tetragonal U₂Pt₂Sn (No. 127) | LDA | magnetization M 0.66 Bohr magnetons per atom
MnCu5P (P4/mmm) | WC | near-Fermi-level density of states (DOS, window half-width ≈ 0.2 eV) 0.474 states/eV per atom | electron spin polarization in an energy window around E_F -21.96 % | largest local spin magnetic moment μ_spin 3.679 μ_B
trigonal Fe₅Pd (No. 164) | BLYP (remark: doubtful: it includes the strain energy of another functional's geometry) | formation energy 0.15 eV per atom
rhombohedral ordered Mg₀.₂₅Cd₀.₂₅Hg₀.₅S (No. 160) | r2SCAN | θ_D^el 198.8 K
tetragonal CdGeS₂ (No. 123) | PBEsol | near-Fermi-level density of states (DOS, window half-width ≈ 0.2 eV) 0.090 states/eV per atom | arithmetic mean of the Voigt and Reuss shear moduli 40.69 GPa | Young's modulus E in the Hill approximation 104.1 GPa | elastic constant C11 132.2 GPa | elastic constant C12 70.95 GPa | elastic constant C13 34.03 GPa
orthorhombic W₄IrPt₃ (No. 42), ε_[010] = +0.8%, uniaxial | r2SCAN | a 5.488 angstrom | b 9.033 angstrom | cell parameter along the c axis 9.850 angstrom | D_calc 20.58 g/cm3 | average nearest-neighbour interatomic distance 2.743 angstrom | min. W–1NN distance 2.740 angstrom
MgCu4In (F-43m) | RPA@r²SCAN | formation energy -0.13 eV per atom
tetragonal Sc₄Mn₄PbSi₃ (No. 107), (101)-layered antiferromagnetic order | PBEsol | magnetization M 0.00 Bohr magnetons per atom
L12 AlCo₃, biaxially strained by -1.5% in the (001) plane | LDA | magnetization M 0.85 Bohr magnetons per atom
hexagonal Xe (No. 194) | r²SCAN+D3(BJ) | K_0 3 GPa; vs lab value: bulk modulus 4.3 GPa (hcp, high-pressure phase)
δ-WN (P-6m2), +1.5% uniaxial strain along [0001] | optB88-vdW | V/N 10.4 A^3/atom; vs lab value: unstrained WN (P-6m2): volume 10.23 Å³/atom (diffraction)
monoclinic Pb₃Sb₂O₈ (No. 12), biaxially strained by -1.5% in the (001) plane | rev-vdW-DF2 | effective mass of electrons 0.39 m₀